Computed values

compound  symmetry  system  method  computed bandgap [eV]  experiment
Ge2Si7C  Cm  -  HSE06  0.00  -
Ba4PI5  C2/m  -  HSE12s  2.40  -
SrSeO4  I41/a  -  HSE03  5.59  -
dimolybdenum carbide  Pnnm  -  r2SCAN+D3(BJ)-ATM  0.00  Mo2C (phase not stated): band gap = 0 eV (a metal, no gap)
tin monosulfide  Cmc2_1  sheet, 3L  HSE06  1.77  SnS (orthorhombic monolayer, Pnma): optical gap = 1.4 eV (monolayer, UV-visible absorption)
AlZnSrBa  R3m  (11-20) surface plane, slab thickness = 6.7 Å  HSE12  0.00  -
GaRhYCa  Amm2  (010) surface plane, slab thickness = 6.0 Å  HSE06  0.00  -
K6ZnCdH10  I-42m  -  PBEsol+D3  3.45  -
Ti3CuAl2  P2/m  (001) surface, 13.7 Å film  rev-vdW-DF2  0.00  -
CdBaS2O8  P-1  -  AM05  4.62  -
ThNa2P2  P-3m1  (10-11) surface plane, slab thickness = 10.1 Å  HSEsol  1.82  -
AgGaTe2  P21/c  (010) surface, 12.2 Å film  HISS  2.21  bulk AgGaTe2 (chalcopyrite, I-42d): band gap = 1.32 eV (300 K)
In4Co  Pm-3m  -  PBEsol  0.00  -
SnGeSeTe  R3m  (010) surface, 4.2 Å film  HSE06  1.30  -
TlHF2  C2/m  -  WC  3.81  -
AlAuNiZr  P-3m1  (10-10) surface plane, slab thickness = 14.7 Å  HSE06  0.00  -
InIrO4  P2/c  -  r²SCAN  0.00  -
MoTa3  I4/mmm  (100) surface plane, slab thickness = 9.2 Å  HSE06  0.00  -
VNb2Ta4  P2_1/m  -  PBEsol  0.00  -
CaMgBi  I4/mmm  -  r²SCAN  0.00  -
K2SrZn2S4  C2/m  (010) surface, 6.0 Å film  HSE06  2.61  -
Sn2Sc4N  I4/mmm  -  HSE03  0.00  -
Au2CaGeS2Se2  C2  -  HSE06  2.26  -
ZnTl2F4  I4/mmm  (001) surface plane, slab thickness = 13.8 Å  HISS  5.51  -
V5Ge  Cmmm  (100) surface plane, slab thickness = 6.2 Å  PBEsol  0.00  -
Ca2Hf3O8  C2/m  (110) surface, 5.5 Å film  N12  3.53  -
Al5CoRu4  P4/mmm  -  HSE06  0.00  -
Hf4MoIr3  Fmmm  -  SG4  0.00  -
CoLaN3  P-1  (100) surface plane, slab thickness = 12.1 Å  PBEsol  0.36  -
Cu2La4O  I4/mmm  (100) surface plane, slab thickness = 12.3 Å  HSE06  0.00  -
NiPt2Si4  R-3m  (11-20) surface plane, slab thickness = 7.5 Å  r²SCAN  0.00  -
TiP2O6F2  P-3m1  sheet, 3L  mTASK  3.62  -